r2SCAN run on Cs5AgO2Te in P4/mmm, neutral oxygen vacancy (V_O), relative to the pure elements, supercell of 36 atoms finished: defect formation energy = 3.50 eV
LDA run on Pd2AuAgSn4 in P-3m1, (10-10) surface plane, thickness t = 10.8 Å finished: calculated band gap E_g = 0.00 eV
HSE06 run on Ag12CuIn3 in P4/mmm (remark: doubtful) finished: average DOS within approximately ±0.4 eV of the Fermi level = 0.268 states/eV per atom
BEEF-vdW run on Ti3Cu2O in P4132 finished: average DOS within approximately ±0.4 eV of the Fermi level = 0.981 states/eV per atom
HSE06 run on TaNb6Ru7 in P-1, hafnium at the niobium position (Hf_Nb) (8-fold site), 1/12 substitution finished: substitution energy = -0.83 eV
MACE-MPA-0 (machine-learned potential) run on K2Hf2BrCl5 in Amm2 finished: highest zone-center phonon frequency of the computed cell = 234.6 cm⁻¹
r2SCAN run on Si4C3Ge in Pmn21, neutral germanium vacancy (V_Ge), calculated in a cell of 32 atoms finished: average outward relaxation of the first-neighbor shell around the defect = -0.230 Å, maximum change in position of a host atom = 0.341 Å
HSE06 run on D022 NbPd3, rhenium at the palladium position (Re_Pd) (site 1 of 2), 1/27 substitution finished: average DOS within approximately ±0.4 eV of the Fermi level = 0.381 states/eV per atom
RS-DDH run on NiAs-type barium oxide, gadolinium at the barium position (Gd_Ba), 1/18 substitution finished: total spin moment per cell = 6 Bohr magnetons, largest atomic spin magnetic moment = 6.936 Bohr magnetons
PBEsol run on La3Zn2 in I4/mmm, (101) surface plane, thickness t = 7.3 Å finished: specific surface energy = 1.06 J/m2
r2SCAN run on ε-Cu3Sn in Pmmn finished: atomic volume = 14.0 A^3/atom [experiment: volume 14.05 Å³/atom (diffraction)]
PBEsol run on rock-salt indium arsenide in Fm-3m, germanium at the indium position (Ge_In), 1/16 substitution (remark: doubtful) finished: substitution energy = 0.25 eV
HSE06 run on Ag2CdSiTe4 in I-42m finished: calculated minimum direct energy gap = 1.136 eV
BEEF-vdW run on Sr4Ca3, slab cut parallel to the (110) plane, around 10 Å thick, {110} surface in the parent cubic setting finished: calculated band gap E_g = 0.00 eV
HSE12s run on LaRu2Ge2 in I4/mmm, (100) surface plane, thickness t = 6.4 Å (remark: doubtful: it includes the strain energy of another functional's geometry) finished: specific surface energy = 2.02 J/m2
WC run on Pb2CdSeTe2 in C2/m, (110) surface plane, thickness t = 4.2 Å (remark: doubtful: it includes the strain energy of another functional's geometry) finished: specific surface energy = 0.34 J/m2